Simulation summary

Within GGA-PBEsol, Sn3Te4 [C2/m] (P = 4.5 GPa) is found to have a cell volume per atom of 28.9 A^3/atom. Ca2GeS3 [C2/c] was studied in r²SCAN, where its cell volume per atom equals 22.6 A^3/atom. ordered BaCuP0.5As0.5 [P-6m2] was studied in GGA-PBEsol, where its cell volume per atom equals 23.3 A^3/atom. Nb4Ag [Fmmm] was studied in GGA-PBEsol, where its cell volume per atom equals 17.3 A^3/atom. CaCuBi [P4/nmm] was studied in WC, where its cell volume per atom equals 23.7 A^3/atom. Within HSE06+D3(BJ), C16H8N2 [P-1] (P = 3 GPa) is found to have a cell volume per atom of 8.8 A^3/atom. When C16H8N2 (P-1) at ambient pressure is measured, the volume is 10.38 Å³/atom (103 K, diffraction). Sr4Ca4Mg3Ag [P1] was studied in GGA-PBEsol, where its cell volume per atom equals 37.6 A^3/atom. Within MACE-MPA-0 (machine-learned potential), SrZn4Ge3 [P4/mmm] is found to have a cell volume per atom of 19.9 A^3/atom.